1. NbZrPb2O6 [P4/mmm], under uniaxial strain of +1% in the [001] direction: TPSS electronic density of states near the Fermi level (within about 0.2 eV) 0.338 states/eV per atom, energy difference ΔE with respect to the unstrained lattice 1.078 meV per atom, uniaxial stress σ (positive in tension) 2.709 GPa
2. Ta3NbC4 [I4/mmm]: DFT (r2SCAN) calculated E_g 0.00 eV
3. BiSbTe3, sheet, -0.75% uniaxial strain in its plane, at right angles to a shortest lattice vector: TPSS ionization energy 5.13 eV
4. Lu2YLaO6 [Pm], under uniaxial strain of +2% in the [100] direction: HSE06@PBE calculated E_g 5.35 eV
5. Hf5S3Se7 [P3m1]: rev-vdW-DF2 E_f -1.46 eV per atom
6. CeB2C2 [P4/mbm]: DFT (PBE) (remark: doubtful) electronic density of states near the Fermi level (within about 0.2 eV) 0.884 states/eV per atom
7. Al2Ga3N5 [I-4m2], under uniaxial strain of -1% in the [100] direction: mBJ calculated E_g 3.37 eV; vs measured: Al0.4Ga0.6N (alloy, wurtzite, P63mc): band gap = 4.22 eV (film, 295 K, optical transmission)
8. WAu8SSe6 [P3m1]: rVV10 average volume per atom 25.1 A^3/atom
9. FeSrBaF6 [Aea2]: PBE+U maximum local spin moment 3.780 μ_B
10. Zn2CdMg2O5 [R3m], ordered, space group R3m, 30% unlike pairs: DFT (PBE) hole effective mass (harmonic mean over directions) 0.808 m0, E − E(R3m order, 40% unlike pairs) -1.219 meV per atom
11. yttrium chromite [Pnma], +1% isotropic strain within the (100) plane: DFT (r2SCAN) (remark: not the ground state) average volume per atom 11.1 A^3/atom
12. rock-salt yttrium nitride, +0.8% isotropic strain within the (001) plane: GW (G0W0 from PBEsol) calculated E_g 0.68 eV; vs measured: unstrained YN (Fm-3m): band gap = 1.5 eV
13. lithium aluminum disulfide [R3m]: DFT (PBE) E_f -1.15 eV per atom
14. CoPtSi4 [R-3m]: PET-OMat-S (machine-learned potential) lowest ω_opt(Γ) (< 0 if imaginary) 32.84 cm⁻¹
15. ReTiS4 [P-6m2], using the WReS4 cell parameters: r2SCAN+D3(BJ) calculated E_g 0.00 eV
16. B1 scandium monosulfide, +2% isotropic strain within the (001) plane: SCAN average volume per atom 18.3 A^3/atom; vs measured: unstrained ScS (Fm-3m): volume = 17.23 Å³/atom (diffraction)
17. cubic perovskite lead metastannate: PW91 (remark: doubtful) hole effective mass (harmonic mean over directions) 1.470 m0
18. SnHfPb2O6 [P4mm]: DFT (PBEsol) hole effective mass (harmonic mean over directions) 0.916 m0
19. Sn4CuAu3 [P2/m], ε_biax = -2.4% in the (010) plane, all other strains zero: PET-MAD-S 1.6 (machine-learned potential) energy difference ΔE with respect to the unstrained lattice 15.59 meV per atom, average of the two in-plane principal stresses (tension taken as positive) -5.048 GPa
20. PdHfTe2S2 [P2/m]: DFT (PBEsol) electronic density of states near the Fermi level (within about 0.2 eV) 0.277 states/eV per atom
21. Sn2GeSi [R3m], +1.2% isotropic strain within the (0001) plane: DFT (PBE) length of lattice vector a 4.397 Å, lattice parameter c 21.15 Å, mass density 4.757 g/cm³, mean nearest-neighbour distance 2.658 Å, minimum first-shell distance around Sn 2.635 Å, distance from tin to the furthest atom in its first coordination sphere 2.692 Å
22. tetragonal hafnium oxide, under uniaxial strain of +2% in the [001] direction: DFT (PBEsol) (remark: without LO-TO splitting) ω_max(Γ) 669 cm⁻¹; vs measured: unstrained HfO2 (P21/c): highest zone-centre phonon = 773 cm⁻¹ (Raman scattering)
23. cubic barium fluoride: DFT-LDA calculated minimum direct band gap 6.806 eV; vs measured: smallest direct gap = 11.0 eV (fluorite, single crystal, Γ15-Γ1 interband transition, above exciton peak, reflection spectra)
24. Al11ZnMn4 [P4mm]: DFT (PBE) net spin moment 0.49 μB per atom
25. GeSi2N4 [Pm], -2.25% isotropic strain within the (010) plane: PET-OMAD-S (machine-learned potential) average volume per atom 10.7 A^3/atom
26. Sr5Si3 [I4/mcm]: DFT (r2SCAN) electronic density of states near the Fermi level (within about 0.4 eV) 0.412 states/eV per atom
27. TaNbRu5Rh [Pmm2]: PET-OMat-S (machine-learned potential) (remark: without LO-TO splitting) ω_max(Γ) 197 cm⁻¹
28. Si3Sb4 [Fd-3m]: MS2 E_f 0.47 eV per atom
29. Hf2SrBaO6 [P4/mmm]: DFT (PBE) mass density 7.764 g/cm³, mean nearest-neighbour distance 2.248 Å, length of lattice vector a 4.170 Å, lattice parameter c 8.339 Å, mean Hf-site bond distance (CN = 6) 2.085 Å
30. Cd4Hg4Te7Se [P3m1], +1.6% biaxial strain in the (10-10) plane: Stillinger-Weber (force field) energy difference ΔE with respect to the unstrained lattice 3.744 meV per atom, average of the two in-plane principal stresses (tension taken as positive) 1.127 GPa
31. GeSi5N8 [I-4], +4.5% biaxial strain in the (100) plane: DFT (r2SCAN) electron effective mass m* 0.56 m0
32. alpha-beryllium chloride, +2.4% isotropic strain within the (001) plane: PBEsol+D3 hole effective mass (harmonic mean over directions) 3.334 m0